Calculated properties

monoclinic Si5C3Ge2 [Cm, #8] was studied in optB86b-vdW (remark: doubtful: it includes the strain energy of another functional's geometry), where its ΔHf equals 0.19 eV atom⁻¹.
Within PBEsol+D3, a sheet of orthorhombic antimony selenide [Pnma, #62] (1 layer) is found to have an ionization potential (IP) of 5.04 eV. Measurements on Sb2Se3 (orthorhombic, Pbnm setting, Pnma) find an ionisation energy of 5.13 eV ((100) face, XPS valence band edge and secondary electron cut-off).